{"compound": "CaSnS2", "space_group": "P4/mmm", "system": "-1.5% biaxial strain in the (001) plane", "method": "r2SCAN meta-GGA", "ε⊥ (normal to the (001) plane) [%]": 0.450}
{"compound": "monoclinic TiSnS₃Se", "space_group": "Pm", "method": "r2SCAN+D3(BJ)", "a [angstrom]": 5.879, "cell parameter along the b axis [angstrom]": 3.569, "c [angstrom]": 6.327, "theoretical density [g/cm3]": 4.275, "average nearest-neighbor distance [angstrom]": 2.494, "angle β between the conventional lattice vectors a and c [degrees]": 91.17}
{"compound": "Co2NiAl", "space_group": "P4/mmm", "method": "revTPSS", "magnetic moment per atom [Bohr magnetons per atom]": 0.74}
{"compound": "rhombohedral Lu₂AsBi", "space_group": "R3̄m", "system": "+2.4% equibiaxial strain in (0001)", "method": "r2SCAN meta-GGA", "ε⊥ (normal to the (0001) plane) [%]": -1.871}
{"compound": "orthorhombic CsK₄ClI₄", "space_group": "Immm", "method": "DFT (PBEsol)", "bulk modulus B0 [GPa]": 12}
{"compound": "TaW3Mo4", "space_group": "Pmmm", "method": "MS0", "remark": "doubtful", "DOS near EF (about ±0.2 eV) [states/eV per atom]": 0.495}
{"compound": "AlB2-type YB₂", "space_group": "P6/mmm", "method": "r2SCAN meta-GGA", "ab-plane electron-phonon resistivity at 300 K [μΩ·cm]": 14.04, "c-axis electron-phonon resistivity at 300 K [μΩ·cm]": 15.48, "electron-phonon coupling parameter": 0.410, "electronic mean free path at T = 300 K [nm]": 9.732, "measured": "resistivity 39 μΩ cm (single crystal, in the basal plane, 293 K), resistivity 39 μΩ cm (298 K)"}
{"compound": "hexagonal TaSnSe₂", "space_group": "P6̄m2", "method": "PET-MAD-S 1.6 (machine-learned potential)", "lowest q = 0 optical phonon frequency ν_opt (minus sign if imaginary) [cm^-1]": 24.81}
{"compound": "tetragonal Ba₄ZnIn", "space_group": "P4/mmm", "method": "MS0", "remark": "doubtful", "DOS near EF (about ±0.2 eV) [states/eV per atom]": 0.725}
{"compound": "MgWCl6", "space_group": "R-3", "method": "DFT (PBEsol)", "V/N [A^3/atom]": 22.0}
{"compound": "Y2GeMoO8", "space_group": "I-4", "method": "CHGNet 0.3.0+D3(BJ) (machine-learned potential)", "V/N [A^3/atom]": 12.1}
{"compound": "tetragonal NbRh₂Cu", "space_group": "P4/mmm", "system": "lattice fixed to that of ZrRh₂Cu", "method": "HSE06 hybrid DFT", "calculated E_gap [eV]": 0.00}
{"compound": "orthorhombic LiLa₂O₃H", "space_group": "Immm", "method": "DFT (PBEsol)", "E_form [eV atom⁻¹]": -2.63}
{"compound": "tetragonal MgHgSe₂", "space_group": "I4̄2d", "system": "uniaxially strained by +1% along [001]", "method": "DFT (PBEsol)", "remark": "without LO-TO splitting", "highest Γ-point phonon frequency [cm^-1]": 285}
{"compound": "HfMoNiSi2", "space_group": "I-4m2", "system": "on the lattice of HfCoNiSi2", "method": "r2SCAN+rVV10", "DOS near EF (about ±0.2 eV) [states/eV per atom]": 0.646}
{"compound": "cubic RhAsTe", "space_group": "P2₁3", "method": "r2SCAN meta-GGA", "V/N [A^3/atom]": 19.9}
{"compound": "hexagonal ZnTiO₃", "system": "uniaxially strained by +0.75% along [0001]", "method": "r2SCAN+D3(BJ)-ATM", "lowest q = 0 optical phonon frequency ν_opt (minus sign if imaginary) [cm^-1]": 138.6, "average ε∞": 5.307, "mean long-wavelength refractive index": 2.304, "signed birefringence (nε − nω)": -0.218}
{"compound": "hexagonal TiPtAl", "space_group": "P6₃/mmc", "method": "r2SCAN+SOC", "E_form [eV atom⁻¹]": -0.98}
{"compound": "trigonal InGeSbTe₃", "space_group": "P3m1", "system": "lattice fixed to that of InGeGaTe₃", "method": "r2SCAN meta-GGA", "ab-plane electron-phonon resistivity at 300 K [μΩ·cm]": 45.28, "c-axis electron-phonon resistivity at 300 K [μΩ·cm]": 56.94, "electron-phonon coupling parameter": 0.210, "electronic mean free path at T = 300 K [nm]": 17.05}
{"compound": "Zn3SSe2", "space_group": "I-4m2", "system": "+2.4% biaxial strain in the (001) plane, other dimensions held", "method": "GW (G0W0@r2SCAN)", "calculated E_gap [eV]": 2.58}
{"compound": "monoclinic PbSe", "space_group": "P2₁/m", "system": "at 1.5 GPa", "method": "SevenNet-0 (machine-learned potential)", "V/N [A^3/atom]": 32.7, "measured": "PbSe (Fm-3m) at ambient pressure: volume 28.71 Å³/atom (diffraction)"}
{"compound": "tetragonal CsZn₄P₂As", "space_group": "P4/mmm", "method": "DFT (PBEsol)", "remark": "without LO-TO splitting", "highest Γ-point phonon frequency [cm^-1]": 308}
{"compound": "ZnO", "space_group": "F-43m", "system": "-1.6% uniaxial strain along [110]", "method": "DFT (PBEsol)", "remark": "without LO-TO splitting", "highest Γ-point phonon frequency [cm^-1]": 398, "measured": "unstrained ZnO (P63mc): highest zone-centre phonon 551.7 cm⁻¹ (single crystal, 10 K, inelastic neutron scattering)"}
{"compound": "cubic Ta₃Sn", "space_group": "Pm3̄n", "method": "r2SCAN meta-GGA", "V/N [A^3/atom]": 18.6, "measured": "volume 18.36 Å³/atom (diffraction)"}
{"compound": "orthorhombic CaMg₂Se₃", "space_group": "Immm", "method": "MACE-MPA-0 (machine-learned potential)", "E_form [eV atom⁻¹]": -1.48}
{"compound": "ZrTi3N4", "space_group": "I4/mmm", "method": "r2SCAN+SOC", "V/N [A^3/atom]": 10.2}
{"compound": "Ba3Lu4O9", "space_group": "R32", "system": "-2% biaxial strain in the (0001) plane", "method": "SevenNet-0 (machine-learned potential)", "strain energy per atom [meV/atom]": 10.76, "average of the two in-plane principal stresses (tension taken as positive) [GPa]": -5.356}
{"compound": "orthorhombic Sn₂GeSi₅", "space_group": "Pmm2", "method": "GFN1-xTB (tight binding)", "Debye characteristic temperature from elastic data [K]": 338.2}
{"compound": "C54 TiGe2", "space_group": "Fddd", "system": "+2% biaxial strain in the (100) plane", "method": "MS-PBEl", "DOS near EF (about ±0.2 eV) [states/eV per atom]": 0.382, "strain energy per atom [meV/atom]": 11.28, "average of the two in-plane principal stresses (tension taken as positive) [GPa]": 5.241}
{"compound": "LiRuF6", "space_group": "R-3", "method": "AM05", "magnetic moment per atom [Bohr magnetons per atom]": 0.38}
{"compound": "cubic HfAuAgZn", "space_group": "F4̄3m", "method": "r2SCAN meta-GGA", "DOS near EF (about ±0.2 eV) [states/eV per atom]": 0.343, "average Fermi velocity [10⁵ m/s]": 6.568}
{"compound": "Zr4SnGe", "space_group": "Imma", "method": "HISS", "V/N [A^3/atom]": 21.4}